Q: What does HSE12 give for Gd2Si2O7 (gadolinium pyrosilicate) in C2/m?
A: The largest spin moment on one atom is 6.880 μB.

Task: estimate the optB88-vdW result for Ca2PdGa3Al4 in P-4m2.
Answer: volume 20.0 Å³/atom

Q: What does HSE give for KLaO2 in P6_3/mmc (at a pressure of 10 GPa)?
A: The lattice constant a is 3.600 Å, the lattice constant c is 11.87 Å, the density is 5.236 g/cm³, the mean distance to the nearest neighbour is 2.480 Å and the mean distance from the La site to its 6 nearest neighbours is 2.396 Å.
Experimentally, KLaO2 (α-NaFeO2 type, R-3m) at ambient pressure has a density of 4.72 g/cm³ (X-ray density).

Task: estimate the TM result for ZnHgSe2 in P-4m2.
Answer: energy of formation -0.35 eV/atom

Task: estimate the PET-OMat-S (machine-learned potential) result for IrCo6Ni5 in Cmmm.
Answer: lowest optical phonon at the zone centre (negative if imaginary) 124.9 cm⁻¹

Q: What does r²SCAN give for ZrSnS2Se2 in Cm (under biaxial strain of +3% in the (010) plane, other dimensions fixed)?
A: The energy relative to the unstrained cell is 12.19 meV/atom and the mean in-plane stress, positive in tension is 2.418 GPa.

Q: What does r²SCAN give for Ag2BiSbO4 in C2?
A: The density is 7.376 g/cm³, the mean distance to the nearest neighbour is 2.062 Å and the lattice constant c is 5.611 Å.

Task: estimate the PET-MAD-S 1.6 (machine-learned potential) result for Au6In2Ag in C2/m (remark: without LO-TO splitting).
Answer: top optical phonon 124 cm-1

Q: What does r²SCAN give for ZrTa2C3 in I4/mmm (+2.4% [100] uniaxial strain, lateral dimensions fixed)?
A: The density of states within about 0.2 eV of the Fermi level is 0.294 states/eV per atom, the energy relative to the unstrained cell is 11.11 meV/atom and the uniaxial stress, positive in tension is 12.27 GPa.

Q: What does EAM (force field) give for Ti3Fe2Pt in P4/mmm (remark: doubtful: it relaxed to a cell whose proportions differ from the given one's by over 8%)?
A: The bulk modulus is 142 GPa.

Q: What does optB88-vdW give for BaPb3S4 in Cmmm (remark: doubtful: it includes the strain energy of another functional's geometry)?
A: The energy of formation is -1.13 eV/atom.

Q: What does PET-OMat-S (machine-learned potential) give for CuInSe2 (copper indium diselenide) in Cmmm (P2/m ordered phase, 67% dissimilar pairs)?
A: The volume is 22.2 Å³/atom.
Experimentally, CuInSe2 (I-42d) has a volume of 24.24 Å³/atom (diffraction).